Calculations on Sr3Pd3In in Cmcm with r2SCAN yield an energy of formation of -0.65 eV per atom.

With r2SCAN+rVV10, we obtain for the (111) surface of Cu2HgSnTe2Se2 in C2 a surface energy of 0.46 J/m².

With r2SCAN0, we obtain for Sc4GeTe4 in C2/m a net moment of 0.00 μB per atom.

With r2SCAN+rVV10, we obtain for the TlTeF5(0 1 1) surface in Pnma a surface energy of 0.28 J/m².

With r2SCAN+rVV10, we obtain for Cd4SeS3 in Pmn21 a density of 5.02 g/cm³, an energy above competing phases of 2 meV/atom and a cohesive energy of 2.93 eV/atom.

With r2SCAN, we obtain for Al5Si in Cmmm a shear modulus of 32 GPa and a Young's modulus of 86 GPa.

Calculations on the C8N2F4(1 1 0) surface in C2 with r2SCAN+rVV10 yield a surface energy of 0.17 J/m².

Calculations on Tl2Cu2SnS4 in Ibam with r2SCAN yield a net moment of 0.00 μB per atom.

With r2SCAN+rVV10, we obtain for CsLaZnTe3 in Cmcm a lattice thermal conductivity along a at 300 K by the Boltzmann equation in r2SCAN of 1.40 W/(m K), a lattice thermal conductivity along b at 300 K by the Boltzmann equation in r2SCAN of 0.39 W/(m K), a lattice thermal conductivity along c at 300 K by the Boltzmann equation in r2SCAN of 0.80 W/(m K), a free path beyond which half of the heat is carried at 300 K by the Boltzmann equation in r2SCAN of 11.5 nm, a mean lattice thermal conductivity with one isotope of each element at 300 K by the Boltzmann equation in r2SCAN of 0.87 W/(m K) and a share of the heat-carrying phonons' scattering that is by four-phonon collisions at 300 K by the Boltzmann equation in r2SCAN of 12.7 %.

With G0W0@r2SCAN, we obtain for Mg2VN3 in Cmc2_1 (gap: G0W0) a calculated least direct gap by G0W0, before the exciton of 3.72 eV.

Calculations on ScInTe3 in Cmc2_1 with r2SCAN+rVV10 yield a volume of 33.0 Å³ per atom.

With r2SCAN+rVV10, we obtain for La2ZnSb4 in P-4m2 a volume of 28.4 Å³ per atom.

Calculations on K2HfO3 in P6_3/mcm with r2SCAN yield a bulk modulus of 86 GPa.

With r2SCAN, static, by perturbation theory, we obtain for InGaS3 in Cmc2_1 a largest static d for like polarisations of 6.46 pm/V and a powder-averaged static d of 5.32 pm/V.

With r2SCAN+rVV10, from the Fermi surface, we obtain for AuBi2 in Pa-3 a mean plasma frequency of 4.94 eV.

With r2SCAN, we obtain for Na5Sn2 in R-3m a density of 3.11 g/cm³, an energy above competing phases of -1 meV/atom, a cohesive energy of 1.94 eV/atom and a states at Fermi level of 0.25 per eV per atom.

Calculations on the BiGaO3(0 1 0) surface in Pcca with r2SCAN yield an ionization potential of 4.88 eV.

Calculations on Cu2ZnGeSe2S2 in Pmn2_1 (gap: HSE06, wavelength: 589, thickness: 500) with r2SCAN with independent particles and HSE06's gap, where absorption reaches 1 per μm yield a photon energy at which absorption reaches 1 per μm of 1.68 eV.

With r2SCAN, we obtain for the (10-12) surface of GaHf3N2 in P63/mmc a work function of 3.49 eV.

Calculations on the SrCaCoN2(3 1 -2) surface in C2/m with r2SCAN yield a surface energy of 0.83 J/m².

With a photodiode's simulation (drift-diffusion, with HSE06's gap and AMSET on r2SCAN's bands), we obtain for TlBiP2Se6 in P21/c a photodiode bandwidth of 0.08 GHz, a bandwidth-efficiency product of 0.08 GHz, a saturation current density of 8.2 A/cm² and a quantum efficiency at 355 nm of 100 %.

With HSE06, we obtain for chalcopyrite MgSiAs2 in I-42d a lattice thermal conductivity in its best direction at 300 K by the Boltzmann equation in HSE06 of 19.93 W/(m K).

Calculations on HoIn2 in Cmmm with r2SCAN yield a resistivity at 300 K of 22.6 μΩ cm.

With r2SCAN, we obtain for Li2BaI4 in Cccm a density of 4.11 g/cm³, an energy above competing phases of 20 meV/atom and a cohesive energy of 3.13 eV/atom.

With PBEsol, with HSE06's band energies, we obtain for layered hexagonal MgMoN2 an acoustic phonons' share of the electrons' resistance, to the nearest 5% of 5 %, a momentum relaxation time of electrons of 54 fs, an electron mobility from full matrix elements, along the best axis of 260 cm²/(V s), a size of the Seebeck coefficient with 10¹⁸ electrons per cm³, by that model of 540 μV/K, an electrons' density-of-states mass on HSE06's bands of 2.77 mₑ and an acoustic phonons' share of the holes' resistance, to the nearest 5% of 0.00 %.

Calculations on Zn2NiSeO6 in C2/c with r2SCAN+U yield a bulk modulus of 165 GPa.

Calculations on sodalite-type Mg4P6N12S with HSE06 with spin-orbit coupling yield a density-of-states mass of the n side's electrons of 0.52 mₑ and a calculated excess of its least direct gap over that gap of 0.09 eV.

With r2SCAN, we obtain for CaIr2Al10 in Cmcm a calculated band gap of 0.00 eV.

As measured, ZnGeAs2 (I-42d) has a thermal conductivity of 11 W/(m K) (300 K). With r2SCAN, we obtain for chalcopyrite ZnGeAs2 in I-42d (temperature: 300) a lattice thermal conductivity in its best direction at 300 K by the Boltzmann equation in r2SCAN of 20.08 W/(m K), a mean lattice thermal conductivity with one isotope of each element at 300 K by the Boltzmann equation in r2SCAN of 20.18 W/(m K), a share of the heat-carrying phonons' scattering that is by four-phonon collisions at 300 K by the Boltzmann equation in r2SCAN of 8.5 %, a free path beyond which half of the heat is carried at 300 K by the Boltzmann equation in r2SCAN of 208.1 nm, a lattice thermal conductivity along a at 300 K by the Boltzmann equation in r2SCAN of 19.31 W/(m K) and a lattice thermal conductivity along b at 300 K by the Boltzmann equation in r2SCAN of 19.31 W/(m K).

Calculations on Er4Os7Ge6 in Im-3m with r2SCAN yield an energy of formation of -0.49 eV per atom.

Calculations on Cu2InGaO4 in P-3m1 with phonons at Γ and the response to a field (r2SCAN) yield a static permittivity, as AMSET was given it of 9.5 and a polar phonon's effective energy of 62 meV.

Calculations on Rb2Sn2S3 in P2_1/c with r2SCAN+rVV10 yield a volume of 31.0 Å³ per atom.